- hexagonal tungsten dioxide (P6₃/mmc): r2SCAN+U calculated least direct gap 1.93 eV
- rhombohedral Mg₃Rh₃In (01-12) surface (R-3m): r²SCAN work function 3.96 eV
- rhombohedral Sr₂GaSbO₆ (R-3): HSE net moment 0.00 μB per atom
- W3N (R-3c), (10-14) surface: r²SCAN surface energy 2.63 J/m²
- monoclinic KSbS₂ (C2/c): HSE calculated band gap 2.21 eV [observed: band gap = 1.67 eV (polycrystal, 300 K, database entry flagged as not calculated)]
- orthorhombic YWB₄ (Pbam), temperature: 300, mass of: Y, mass: 110.0: Boltzmann equation in r2SCAN, with Y's mass set to 110 share of the lattice thermal conductivity that is tunnelling between modes at 300 K by the Boltzmann equation in r2SCAN, with one element's mass changed 0.56 %, share of the heat-carrying phonons' scattering that is by four-phonon collisions at 300 K by the Boltzmann equation in r2SCAN, with one element's mass changed 2.4 %, free path beyond which half of the heat is carried at 300 K by the Boltzmann equation in r2SCAN, with one element's mass changed 253.8 nm, lattice thermal conductivity along a at 300 K by the Boltzmann equation in r2SCAN, with one element's mass changed 40.56 W/(m K), lattice thermal conductivity along b at 300 K by the Boltzmann equation in r2SCAN, with one element's mass changed 34.87 W/(m K), lattice thermal conductivity along c at 300 K by the Boltzmann equation in r2SCAN, with one element's mass changed 56.83 W/(m K)
- tetragonal CaFeN (P4₂/mmc): r²SCAN shear modulus 60 GPa, Young's modulus 150 GPa
- trigonal Zn(OH)₂·H₂O (21-30) surface (P31c): r²SCAN (remark: perhaps lowered by a distortion) surface energy 0.39 J/m²
- hexagonal LiAgCo₂O₄ (0001) surface (P6₃/mmc), without spin polarization: r2SCAN+U surface energy 1.21 J/m²
- gamma-NaAsSe2 (Pc): DD-RSH-CAM with spin-orbit coupling calculated band gap 2.10 eV [observed: band gap = 1.75 eV (powder, optical absorption edge)]
- c-zirconium(IV) nitride (3 1 0) surface: r²SCAN (remark: may be polar) surface energy 2.29 J/m²
- trigonal Ag₂ScIrO₄ (P-31m), temperature: 300, grain: 50: r²SCAN lattice thermal conductivity in its best direction at 300 K by the Boltzmann equation in r2SCAN 9.16 W/(m K), mean lattice thermal conductivity with one isotope of each element at 300 K by the Boltzmann equation in r2SCAN 7.42 W/(m K), share of the heat-carrying phonons' scattering that is by four-phonon collisions at 300 K by the Boltzmann equation in r2SCAN 16.9 %, free path beyond which half of the heat is carried at 300 K by the Boltzmann equation in r2SCAN 45.4 nm, lattice thermal conductivity along a at 300 K by the Boltzmann equation in r2SCAN 6.51 W/(m K), lattice thermal conductivity along b at 300 K by the Boltzmann equation in r2SCAN 6.51 W/(m K)